Compound, Space group, Case, Functional, Remark, Result, measured
YAu2GaAl, P4/nmm, -, r2SCAN meta-GGA, -, cell volume per atom 19.5 Å³/atom, -
Zn4SeSTe2, "Aem2, #39", -, r2SCAN meta-GGA, -, calculated band gap Eg 1.75 eV, -
LuBiO4, P21/c, -, r2SCAN meta-GGA, -, effective mass of electrons 0.33 m₀, -
Zr4AsSe5, "C2/m, #12", +2.4% isotropic strain within the (001) plane, DFT-LDA, -, DOS within ~0.2 eV of EF 0.443 states/eV per atom, -
Li2Ta2SeTe3, "P3m1, #156", under 1 GPa, HSE06 hybrid DFT, -, lattice parameter a 3.644 Å; c-axis length 14.44 Å; theoretical density 8.376 g cm⁻³; average nearest-neighbor distance 2.726 Å; minimum first-shell coordination distance d_min of Ta 2.637 Å; longest Ta bond length in the first coordination shell 2.771 Å, -
Au2In2Sb, P-3m1, -1% biaxial strain in the (0001) plane, DFT-LDA, doubtful, DOS within ~0.2 eV of EF 0.378 states/eV per atom, -
intermetallic CrAu7, "P4/mmm, #123", -, r2SCAN meta-GGA, -, formation enthalpy -0.05 eV per atom, -
Pt3Si (platinum silicide), "C2/m, #12", -, TM, -, DOS within ~0.2 eV of EF 0.218 states/eV per atom, -
intermetallic VAu4, "C2/m, #12", -, r2SCAN-L, -, DOS within ~0.4 eV of EF 0.575 states/eV per atom; largest local magnetic moment (spin contribution) 2.215 μ_B, "VAu4 (I4/m): ordered moment 1 μB (for V, pulsed-field magnetization)"
NaCdAsO4, "I-4, #82", in the unit cell of NaZnAsO4, HSEsol, -, calculated band gap Eg 4.21 eV, -
CuFeBr2I2, C2, -, HISS, -, effective mass of electrons 3.34 m₀, -
Ba8InN4 (barium indium nitride), "R-3m, #166", -, DFT-LDA, "doubtful: the average over energy may be far from the value at the Fermi level itself, and can even change the other way", DOS within ~0.4 eV of EF 0.622 states/eV per atom, -
SrFeRhAs2 (strontium iron rhodium arsenide), "F222, #22", I-4m2-ordered, HISS, -, DOS within ~0.4 eV of EF 0.274 states/eV per atom, -
NaRuO3 (sodium ruthenium oxide), "R-3m, #166", -, LAK, -, DOS within ~0.2 eV of EF 0.506 states/eV per atom, -
ZnSe, P63mc, -, HSE06 hybrid DFT, -, effective mass of electrons 0.13 m₀, "ZnSe (phase not stated): electron mass 0.17 m_e (300 K, zincblende and wurtzite not distinguished)"
Fr2SnH6, P-3m1, -, PET-MAD-S 1.6+D3(BJ) (machine-learned potential), -, single-crystal elastic constant C44 9.11 GPa; νH 0.279; polycrystalline longitudinal sound velocity 2.310 km s⁻¹; transverse sound velocity vt of the polycrystalline aggregate 1.279 km s⁻¹; ΘD (elastic) 154.6 K, -
LuGa2Al4P7 (lutetium gallium aluminum phosphide), "Imm2, #44", -, PET-OMAD-S (machine-learned potential), -, formation enthalpy -0.54 eV per atom, -
Y3AlO6 (yttrium aluminum oxide), "R-3, #148", under 9 GPa, r2SCAN meta-GGA, -, cell volume per atom 12.4 Å³/atom, -
BaPdPO6, "P312, #149", -, r2SCAN meta-GGA, -, single-crystal elastic constant C44 37.75 GPa; νH 0.321; polycrystalline longitudinal sound velocity 5.960 km s⁻¹; transverse sound velocity vt of the polycrystalline aggregate 3.058 km s⁻¹; ΘD (elastic) 428.0 K, -
RhCu2Al4, Cmmm, -, r2SCAN meta-GGA, -, bulk modulus 142 GPa, -
FeNi4Zn3, P4/mmm, "+2% biaxial strain in the (001) plane, other dimensions held", PBEsol+DMFT, -, largest long-lived d-shell local moment in the paramagnetic state 2.417 μ_B; maximum equal-time d-shell moment 2.685 μ_B, -
Nb4Zn3, P6/mmm, -, PET-OMat-S (machine-learned potential), without LO-TO splitting, highest-frequency Γ mode without LO–TO splitting 296 cm^-1, -
AgCuIn2S4, P1, -, MACE-MPA-0 (machine-learned potential), -, Voigt–Reuss–Hill shear modulus 16.89 GPa; Young's modulus (Voigt–Reuss–Hill average) 45.86 GPa; maximum zone-centre phonon frequency ω_max of the modelled cell 311.5 cm^-1; total-energy difference E − E(ordered I-42m) 28.05 meV/atom; νH 0.357; polycrystalline longitudinal sound velocity 4.038 km s⁻¹, -
BiVCl6 (bismuth vanadium chloride), "R-3, #148", +1% uniaxial deformation along [0001], DFT-LDA, -, cell volume per atom 22.2 Å³/atom, -
intermetallic PdCo3, "P-6m2, #187", -, MACE-MPA-0 (machine-learned potential), -, single-crystal elastic constant C44 70.49 GPa; νH 0.302; polycrystalline longitudinal sound velocity 5.634 km s⁻¹; transverse sound velocity vt of the polycrystalline aggregate 3.000 km s⁻¹; ΘD (elastic) 433.5 K, -
TiVGe4 (titanium vanadium germanide), "F222, #22", +2.4% biaxial (001) strain at constant perpendicular cell length, r2SCAN meta-GGA, -, DOS within ~0.2 eV of EF 0.460 states/eV per atom; energy relative to the unstrained structure 13.31 meV/atom; avg. in-plane stress (+ = tension) 5.723 GPa, -
AlBN2, "P3m1, #156", -, r2SCAN+rVV10, -, cell volume per atom 12.2 Å³/atom, -
chloranil (C6Cl4O2), -, +1.5% isotropic strain within the (001) plane, rVV10, -, calculated band gap Eg 1.27 eV, -
intermetallic Nb2V3Mo, "R-3m, #166", -2% isotropic strain within the (0001) plane, r2SCAN meta-GGA, -, perpendicular strain ε⊥ along the (0001) normal 2.141 %, -
ScSbS, "P4/nmm, #129", -, r2SCAN meta-GGA, -, cell volume per atom 21.8 Å³/atom, -
intermetallic Hf3Pb2, "P4/mbm, #127", -, HSE06 hybrid DFT, -, formation enthalpy -0.05 eV per atom, -
Al3VC2P2, "P-3m1, #164", -, HSEsol, -, DOS within ~0.4 eV of EF 0.264 states/eV per atom, -